First-principles data

Compound, Space group, Theory, Result, experiment
defect chalcopyrite ZnGa2Te4, -, DFT (r2SCAN), "lattice contribution to the thermal conductivity along a at room temperature (Boltzmann transport, r2SCAN functional) 5.44 W/mK; κph(300 K) parallel to b from the Peierls–Boltzmann equation at the r²SCAN level 5.44 W/mK; lattice thermal conductivity κL in the c direction at room temperature from the phonon BTE with the r2SCAN functional 6.29 W/mK; cutoff MFP giving half of the total lattice thermal conductivity at room temperature by the BTE with the r2SCAN meta-GGA 98.3 nm; directionally averaged lattice thermal conductivity κl at room temperature for a monoisotopic composition (Peierls–Boltzmann equation, r2SCAN) 5.86 W/mK; four-phonon contribution to the total scattering rate of heat-carrying phonons at room temperature (BTE, r2SCAN) 7.8 %", -
ordered Mg0.75Cd0.25Fe2 (11-20) surface, R3m, DFT (r2SCAN), surface energy γ 1.64 J/m2, -
KZn4P3 (0001) surface, R-3m, r2SCAN+rVV10, surface energy γ 0.66 J/m2, -
Pb3Mn5V2O16, P-3m1, r2SCAN+U, formation enthalpy -2.00 eV/atom, -
Bi4CdSe7, P21/m, r2SCAN+rVV10, shear modulus of elasticity 18 GPa; Young's modulus 48 GPa, -
AgGa5Se8 (001) surface, P-42m, DFT (r2SCAN), IP 5.17 eV, -
MgZn2P2, P-3m1, r2SCAN+rVV10, calculated energy band gap 0.92 eV, -
zircon-type ZrSiO4, -, DD-r2SCANH with spin-orbit coupling, calculated energy band gap 7.75 eV, band gap = 7.1 eV (estimate from synchrotron-excited luminescence spectra)